* monoclinic ZnPSeS2 (C2/m): HSE06+D3 total magnetic moment per atom 0.00 Bohr magnetons per atom
* tetragonal PrMg8Zn4 (211) surface (I4/mmm): r²SCAN surface energy σ 1.00 J/m²
* monoclinic Rh3Te4 (C2/m): r²SCAN modulus of rigidity 40 GPa, elastic modulus (E) 105 GPa
* thortveitite (Sc2Si2O7) (C2/m): r²SCAN0 V/N 11.3 A^3/atom [measured: volume 11.47 Å³/atom (diffraction)]